Measurements on unstrained SiC (3-layer polytype, F-43m) find a highest zone-centre phonon of 795 cm⁻¹ (Raman). GGA-PBE gives 4H-SiC (+2.4% biaxial strain parallel to (0001), zero out-of-plane strain) (remark: without LO-TO splitting) a top zone-centre optical mode of 867 cm-1. GGA-PBEsol predicts that half-Heusler HoPtSb (remark: without LO-TO splitting) has a top zone-centre optical mode of 143 cm-1.